First-principles data

## HfPtReSe6 in P3m1
rVV10 results
heat of formation: -0.49 eV per atom

## In2N4ScY in P4mm
r²SCAN results
remark: doubtful
hole effective mass (harmonic mean over directions): 0.752 m0

## ordered AgAlS0.5Se1.5 in C2, +2.4% uniaxial deformation along [100]
r²SCAN results
lowest zone-center optical phonon frequency (negative if imaginary): 29.01 1/cm
mean electronic dielectric constant ε∞: 5.903
static refractive index n(0) averaged over directions: 2.430

## C49-titanium disilicide, +1.5% uniaxial deformation along [001]
r²SCAN results
lowest zone-center optical phonon frequency (negative if imaginary): 200.1 1/cm

## CaO6SnTi2 in Amm2
HSE06 results
calculated VBM–CBM gap: 2.83 eV

## VIr in Pmma, on the lattice of CrIr
r²SCAN results
remark: without LO-TO splitting
highest-frequency Γ mode without LO–TO splitting: 295 1/cm

## ordered Ge0.125Si0.875 in P3m1
r²SCAN results
cell parameter a: 3.848 Å
cell parameter along the c axis: 12.72 Å
ρ_calc: 2.740 g/cm³
mean NN distance: 2.361 Å
min. Ge–1NN distance: 2.375 Å
largest Ge–ligand distance in the first coordination shell: 2.412 Å

## wolframite-type MgMoO4 in P2/c, -3.6% biaxial strain in the (001) plane, other dimensions held
HISS results
calculated VBM–CBM gap: 4.70 eV
lab value: unstrained MgMoO4 (C2/m): band gap 4.97 eV (single crystal, optical absorption edge)

## As2Ga2In5Sb5 in R3m
vdW-DF3-opt2 results
remark: doubtful: it includes the strain energy of another functional's geometry
heat of formation: -0.10 eV per atom

## ScRuGa5 in P4/mmm
PBEsol results
bulk modulus B: 105 GPa

## CSi3 in Imm2
r2SCAN+SOC results
volume per atom: 15.0 Å^3/atom

## AlInO6W in P312, (10-10)-plane biaxial strain: +1%
PBEsol results
remark: without LO-TO splitting
highest-frequency Γ mode without LO–TO splitting: 818 1/cm